We ran r2SCAN+SOC on Lu2O2Cl5 (Cmmm) and found that its computed bandgap energy is 0.0 eV.

We ran r2SCAN+D3(BJ) on C23H11F5Te2S2 (P-1) and found that its volume per atom is 12 Å³/atom.

We ran DFT (r2SCAN) on AgHF2 (silver bifluoride) (P63/mmc) (+2.4% biaxial strain in (0001), no Poisson relaxation) (remark: doubtful) and found that its harmonic mean of the directional hole effective masses is 5.758 m_e.

When ZrO2 (zirconia) (Pnma) (pressurized to 1.5 GPa) is calculated with DFT-PBEsol, the cell parameter a is 6.470 angstrom, the cell length b is 3.995 angstrom, the lattice constant c is 9.618 angstrom, the ρ_calc is 3.292 g cm⁻³, the mean nearest-neighbor separation is 1.984 angstrom and the shortest O–X distance (X in the first shell) is 1.942 angstrom. Experimentally, ZrO2 (baddeleyite, P21/c) at ambient pressure has a density of 5.69 g/cm³ (pigment, specific gravity).

We ran hybrid DFT (HSE06) on Sn3PbTe4 (Pm-3m) and found that its computed bandgap energy is 0.2 eV.

When hexagonal perovskite barium nickelate ((11-20) plane strained biaxially by -2%) is calculated with hybrid DFT (HSE06), the (11-20) out-of-plane strain is 1.278 %.

We ran DFT (r2SCAN) on ordered CaIn3Si0.5Ge0.5 (Amm2) and found that its mean nearest-neighbor separation is 2.863 angstrom, its cell parameter a is 6.967 angstrom, its cell length b is 6.852 angstrom, its lattice constant c is 11.08 angstrom and its average distance from the In site to the atoms in its nearest-neighbour shell is 2.855 angstrom.

When PbBa2Te3 (P-3m1) is calculated with DFT-PBEsol, the harmonic mean of the directional hole effective masses is 0.461 m_e, the shear modulus (VRH average) is 18.92 GPa, the VRH Young's modulus is 48.22 GPa, the single-crystal elastic constant C11 is 59.20 GPa and the single-crystal elastic constant C12 is 17.69 GPa.

We ran r2SCAN+D3(BJ) on GaTlSSe (P3m1) (uniaxially strained by +1.5% along [1-100]) and found that its volume per atom is 26 Å³/atom.

We ran DFT (LDA) on orthorhombic germanium monosulfide (Pnma) (shear strain of +5.4% between the [010] and [001] directions) (remark: doubtful: it relaxed to a cell whose proportions differ from the given one's by over 8%) and found that its threshold energy for strong absorption (10 per micrometer) is 1.508 eV, its R at 589 nm is 50.09 %, its real refractive index (589 nm) is 5.247, its k at 589 nm is 1.741, its real refractive index (193 nm) is 1.272 and its k at 193 nm is 2.679. Experiment gives unstrained GeS (Pnma) a refractive index of 3.5 (single crystal, 298 K, zero-frequency limit, electronic part only).

We ran DFT (r2SCAN) on Si7Ge2Sn5 (R3m) (pressurized to 4 GPa) and found that its volume per atom is 24 Å³/atom.

We ran DFT-PBEsol on Ni2Pt3Fe2 (Cm) and found that its magnetic moment is 1.1 μB/atom.

We ran DFT (r2SCAN) on Ir3MoTi4 (I4/mmm) (in the Hf4MoIr3 lattice) and found that its single-crystal elastic constant C33 is 244.9 GPa, its single-crystal elastic constant C44 is 49.38 GPa, its Hill-averaged Poisson ratio is 0.296, its polycrystalline P-wave velocity is 4.144 km s⁻¹, its S-wave velocity of the polycrystalline material is 2.231 km s⁻¹ and its θD from elastic constants is 286.1 K.

We ran PBEsol+SOC on PtIrGdCa (Amm2) and found that its magnetic moment is 1.7 μB/atom.

We ran rSCAN on AlB4NAs4 (R3m) (at 5 GPa) (remark: doubtful) and found that its near-Fermi-level density of states (DOS, window half-width ≈ 0.2 eV) is 0.093 states/eV per atom.

We ran hybrid DFT (HSE06) on HgS (mercury sulfide) (P63/mmc) and found that its computed direct gap Eg,dir is 0.408 eV. As measured, HgS (P3221) has a band gap of 2.0 eV.

We ran hybrid DFT (HSE06) on PbTi3O (Pm-3m) and found that its bulk modulus is 94 GPa.

We ran DFT-PBEsol on AlSiO3 (P-31m) (+0.5% biaxial strain in the (0001) plane) and found that its volume per atom is 11 Å³/atom.

We ran DD-RSH-CAM on Xe (Fmmm) and found that its computed bandgap energy is 10.4 eV. In the lab, Xe (Fm-3m) shows a band gap of 9.3 eV (6 K, Wannier fit to the exciton series in reflectivity).

When CrAu4 (I4/m) is calculated with rMS-RPBEl, the magnetic moment is 0.8 μB/atom.

We ran vdW-DF-C09 on ZnBiPTe (R-3m) and found that its computed direct gap Eg,dir is 0.565 eV.

We ran AM05 on CoTaScSi2 (C2/m) and found that its near-Fermi-level density of states (DOS, window half-width ≈ 0.2 eV) is 0.664 states/eV per atom.

We ran LAK on B4BiAsSb2 (Amm2) (+1.6% biaxial strain in (001), no Poisson relaxation) and found that its threshold energy for strong absorption (10 per micrometer) is 2.792 eV, its R at 589 nm is 32.42 %, its real refractive index (589 nm) is 3.643, its k at 589 nm is 0.076, its real refractive index (193 nm) is 2.070 and its k at 193 nm is 3.103.

When VTi2Si3 (Amm2) ((010) plane strained biaxially by +0.5%) is calculated with DFT (LDA), the near-Fermi-level density of states (DOS, window half-width ≈ 0.2 eV) is 0.632 states/eV per atom, the strain energy per atom is 0.416 meV/atom and the mean biaxial stress (tension positive) is 1.098 GPa.

When a 2D form of ordered Sn0.5Ge0.5Bi2Se4 (strained +4% along both in-plane axes) is calculated with r2SCAN+D3(BJ), the mean nearest-neighbor separation is 2.847 angstrom, the thickness between the outermost atoms is 10.41 angstrom, the shortest Bi–X distance (X in the first shell) is 2.864 angstrom and the first-shell Bi bond distance (max.) is 3.114 angstrom.

We ran r2SCAN+D3(BJ) on C26H12F6P2S4 (P-1) (remark: without LO-TO splitting) and found that its ω_max(Γ) is 3223 1/cm.

When Cd2GePbP4 (I-4) is calculated with DFT (r2SCAN), the formation energy is -0.1 eV per atom.

When AlIn2P2As (P3m1) is calculated with DFT (r2SCAN), the formation energy is -0.4 eV per atom.

When InSc2O (R-3m) is calculated with DFT (r2SCAN), the ρ_calc is 5.468 g cm⁻³, the mean nearest-neighbor separation is 2.442 angstrom, the cell parameter a is 3.276 angstrom, the lattice constant c is 21.64 angstrom and the average distance from the O site to its 6 nearest neighbors is 2.233 angstrom.

We ran DFT-PBEsol on Cu3Ag5 (P2/m) ((001) plane strained biaxially by +1.6%) and found that its near-Fermi-level density of states (DOS, window half-width ≈ 0.2 eV) is 0.311 states/eV per atom, its strain energy per atom is 3.348 meV/atom and its mean biaxial stress (tension positive) is 1.927 GPa.

When BaAu3Cu2 (P6/mmm) is calculated with DFT (r2SCAN), the ρ_calc is 11.85 g cm⁻³, the mean nearest-neighbor separation is 2.763 angstrom, the cell parameter a is 5.825 angstrom, the lattice constant c is 4.079 angstrom and the average distance from the Au site to its 8 nearest neighbors is 2.778 angstrom.

We ran DFT (r2SCAN) on Pt4Ni3Fe (I4/mmm) and found that its near-Fermi-level density of states (DOS, window half-width ≈ 0.2 eV) is 0.772 states/eV per atom, its spin polarization ratio near the Fermi energy is -58.32 % and its highest spin moment of any atom is 3.371 μB.